[r2SCAN] orthorhombic As1 Ga1 O4 (C2221): mean atomic volume = 14.8 A^3/atom [expt.: As1 Ga1 O4 (P3121): volume 13.63 Å³/atom (293 K, diffraction)]
[PET-OMAD-S (machine-learned potential)] tetragonal As1 La1 Ru2 Si1 (I4mm): mean atomic volume = 17.8 A^3/atom
[r2SCAN] alpha-TeVO4 (P21/c): mean atomic volume = 12.8 A^3/atom [expt.: volume 13.41 Å³/atom (diffraction)]
[rigid-ion Morse (force field)] ilmenite-type MgSnO3 (R-3): mean atomic volume = 11.5 A^3/atom
[r2SCAN+rVV10] monoclinic Al1 In1 N4 Sc1 Y1 (P2/m): mean atomic volume = 11.7 A^3/atom
[PET-MAD-S 1.6 (machine-learned potential)] Zr2Zn2GaAl (P-6m2): mean atomic volume = 17.3 A^3/atom
[PBEsol] orthorhombic Al1 Ga1 P3 Sc1 (C222): mean atomic volume = 22.0 A^3/atom
[r2SCAN+rVV10] NaO2Cl (C2/c): mean atomic volume = 14.2 A^3/atom
[PBEsol] orthorhombic F1 H2 K3 (Immm): mean atomic volume = 20.6 A^3/atom
[rev-vdW-DF2] 1T-PtSe2 (P-3m1): mean atomic volume = 20.6 A^3/atom [expt.: volume 20.18 Å³/atom (diffraction)]
[SevenNet-0 (machine-learned potential)] monoclinic Ag1 Hg1 Rb1 Se2 (C2/m) (remark: doubtful: it relaxed to a cell whose proportions differ from the given one's by over 8%): mean atomic volume = 32.7 A^3/atom
[SevenNet-l3i5 (machine-learned potential)] trigonal O15 Sr5 Ta4 (P-3m1): mean atomic volume = 13.8 A^3/atom
[HSE06+D3] trigonal Al1 Cl1 Se1 (P3m1): mean atomic volume = 26.7 A^3/atom
[r2SCAN+D3(BJ)] trigonal Bi1 Ge1 Te3 (P-31m): mean atomic volume = 34.1 A^3/atom
[PBEsol] LaCoGe3 (I4mm): mean atomic volume = 18.1 A^3/atom [expt.: volume 18.67 Å³/atom (diffraction)]
[PET-MAD-S 1.6 (machine-learned potential)] BaCaZnAs2 (Cmc21): mean atomic volume = 26.6 A^3/atom
[PBEsol] monoclinic Al1 O4 Ta1 (P2/c): mean atomic volume = 10.1 A^3/atom [expt.: Al1 O4 Ta1 (C2/m): volume 11.73 Å³/atom (diffraction)]
[PET-OMat-S (machine-learned potential)] monoclinic Ba2 Pd1 Pt1 (P21/m): mean atomic volume = 31.1 A^3/atom
[r2SCAN] tetragonal Ce1 Si2 (I41/amd): mean atomic volume = 19.8 A^3/atom
[HSE06] Na5SbO5 (C2/m): mean atomic volume = 13.1 A^3/atom
[HSE06] cubic As1 Mo6 Sb1 (Pm-3): mean atomic volume = 15.5 A^3/atom
[MACE-MPA-0 (machine-learned potential)] tetragonal Cr2 Fe5 (I4/mmm): mean atomic volume = 11.8 A^3/atom
[PET-OMat-S (machine-learned potential)] orthorhombic Ag3 W5 (Immm): mean atomic volume = 16.5 A^3/atom
[PET-MAD-S 1.6 (machine-learned potential)] monoclinic Si5 Sn2 (C2/m): mean atomic volume = 23.9 A^3/atom
[PBEsol] Sr2NiPt3Si4 (P-4m2): mean atomic volume = 17.5 A^3/atom
[r2SCAN] tetragonal Br2 O1 Rb4 (I4/mmm): mean atomic volume = 36.6 A^3/atom [expt.: volume 36.52 Å³/atom (diffraction)]
[LDA] monoclinic Al1 Ga2 In1 P1 Sb3 (Pm): mean atomic volume = 27.2 A^3/atom
[r2SCAN] rhombohedral Ag1 Al4 Ge2 Y1 (R-3m): mean atomic volume = 19.8 A^3/atom
[PET-MAD-S 1.6 (machine-learned potential)] GeS2 (Fdd2) (remark: doubtful: it relaxed to a cell whose proportions differ from the given one's by over 8%): mean atomic volume = 26.8 A^3/atom [expt.: volume 24.82 Å³/atom (diffraction)]
[MACE-MPA-0 (machine-learned potential)] orthorhombic Cd3 O4 Zn1 (Cmmm): mean atomic volume = 12.8 A^3/atom
[PBEsol] monoclinic N3 Nb2 Ta3 V1 (Cm): mean atomic volume = 12.7 A^3/atom
[PBEsol] tetragonal Ga2 Sc1 Zn2 (I4/mmm): mean atomic volume = 16.5 A^3/atom